Calculated properties

Compound	Symmetry	System	Functional	Remark	Result	expt.
SrTa4O11	P6322	+2% uniaxial strain along [1-100]	DFT-PBEsol	-	calculated band gap 3.61 eV	-
BeAg2GeS4	I-4, no. 82	-	DFT-HSE06	-	lattice constant a 5.667 Å; lattice constant c 9.868 Å; density 4.460 g/cm³; mean distance to the nearest neighbour 2.241 Å	-
FeCo6Ga3	P21/m	+3% uniaxial strain along [100], other dimensions held	DFT-HSE06	-	density of states within about 0.4 eV of the Fermi level 0.300 states/eV per atom; spin polarisation near the Fermi level -20.55 %; largest spin moment on one atom 3.276 μB	-
LiICl2	P6_3/mmc, no. 194	at 1 GPa	DFT-PBEsol	-	mean electron effective mass 0.48 electron masses	-
PtCu3	Pm-3m	-1% biaxial strain in the (110) plane	EAM (force field)	-	volume 11.7 Å³ per atom	-
Sr2MgO2I2	C2/m, no. 12	+2% biaxial strain in the (001) plane	DFT-r2SCAN	-	calculated band gap 4.01 eV	-
InAl5SbAs5	P3m1	-	DFT-r2SCAN	-	median energy of the optical transitions 4.498 eV	-
SrTiO3	I4/m, no. 87	-2% biaxial strain in the (001) plane	DFT-PBEsol	-	calculated band gap 2.84 eV	unstrained SrTiO3 (perovskite, Pm-3m): band gap 3.25 eV (ellipsometry)
ordered HgSe0.125Te0.875	R3m, no. 160	-	Stillinger-Weber (force field)	-	bulk modulus 43 GPa	-
InAl5As3P3	P3m1, no. 156	-1.5% uniaxial strain along [11-20]	B3LYP	-	calculated smallest direct gap 2.367 eV	-
Nb2MoRu	Fm-3m, no. 225	-	DFT-PBEsol	-	density of states within about 0.2 eV of the Fermi level 0.538 states/eV per atom; shear modulus (Hill average) 110.1 GPa; Young's modulus (Hill average) 287.9 GPa; elastic constant C11 455.1 GPa; elastic constant C12 146.7 GPa; elastic constant C44 87.58 GPa	-
USbBi	P4/nmm, no. 129	+2.4% biaxial strain in the (001) plane	PET-OMat-S (machine-learned potential)	-	volume 29.9 Å³ per atom	-
InBiSe2	R3m	+1% uniaxial strain along [1-100]	rVV10	-	volume 30.7 Å³ per atom	-
Au3CuS2	I4_1/amd, no. 141	-	PET-MAD-S 1.6 (machine-learned potential)	-	shear modulus (Hill average) 10.99 GPa; Young's modulus (Hill average) 30.92 GPa; Poisson's ratio (Hill average) 0.406; longitudinal speed of sound in a polycrystal 2.659 km/s; transverse speed of sound in a polycrystal 1.056 km/s; elastic Debye temperature 130.8 K	-
Nb2Pd3Ag	P4mm, no. 99	-	HSE03	-	density of states within about 0.2 eV of the Fermi level 0.456 states/eV per atom	-
LiLa2FeO6	R-3, no. 148	-	HSEsol	not the ground state	mean electron effective mass 1.53 electron masses	-
Zr2PdSi2	Immm, no. 71	-	DFT-r2SCAN	-	formation energy -0.98 eV per atom	-
ZnCdH4F8	F222	-	SevenNet-0+D3(BJ) (machine-learned potential)	-	bulk modulus 72 GPa	-
Tl2PdSe2	Immm, no. 71	-	PET-OMAD-S (machine-learned potential)	-	volume 25.2 Å³ per atom	-
In2AlN2As	P3m1	-1% biaxial strain in the (0001) plane	DFT-PBEsol	doubtful	energy relative to the unstrained cell 2.070 meV/atom	-
SnSi5	R32	on the lattice of GeSi5	PET-OMat-S (machine-learned potential)	-	shear modulus (Hill average) 45.86 GPa; Young's modulus (Hill average) 118.9 GPa; elastic constant C11 160.0 GPa; elastic constant C12 73.98 GPa; elastic constant C13 53.58 GPa; elastic constant C33 194.3 GPa	-
Hf2Sn2S7Se	P3m1, no. 156	-	r2SCAN+D3(BJ)	-	formation energy -1.22 eV per atom	-
MoRu12	Im-3	-	PET-OMat-S (machine-learned potential)	-	volume 14.4 Å³ per atom	-
Co3Ge	Cmcm, no. 63	spins alternating (001) planes	DFT-PBEsol	-	density of states within about 0.2 eV of the Fermi level 2.073 states/eV per atom; largest spin moment on one atom 0.320 μB; energy relative to the ferromagnetic start 103.5 meV per Co atom	-
V2FePd5	P-4m2, no. 115	on the lattice of V2FeCu5	DFT-PBEsol	doubtful: the average over energy may be far from the value at the Fermi level itself, and can even change the other way	density of states within about 0.2 eV of the Fermi level 0.755 states/eV per atom	-
BaFe2P4O14	C2/c, no. 15	-	DFT-PBEsol	not the ground state	largest spin moment on one atom 3.998 μB	-
SnPt2S2Se4	P3m1, no. 156	+0.75% uniaxial strain along [0001]	r2SCAN+D3(BJ)	-	volume 22.0 Å³ per atom	-
Ta4Pt5Pd	P4/mmm, no. 123	+4.5% uniaxial strain along [100]	HISS+SOC	-	calculated band gap 0.00 eV	-
SnO2	Pbca	-	DFT-PBEsol	-	volume 12.8 Å³ per atom	SnO2 (P42/mnm): volume 11.92 Å³/atom (diffraction)
ZrRu2N	P4/nmm	on the lattice of ZrNb2N	HSE12s	-	net magnetic moment 0.56 μB per atom	-
C34H30N4S2	P-1, no. 2	at 4 GPa	r2SCAN+D3(BJ)	-	volume 7.9 Å³ per atom	C34H30N4S2 (P-1) at ambient pressure: volume 10.35 Å³/atom (293 K, diffraction)
SrMnWO6	P312, no. 149	-	WC	-	largest spin moment on one atom 2.679 μB	-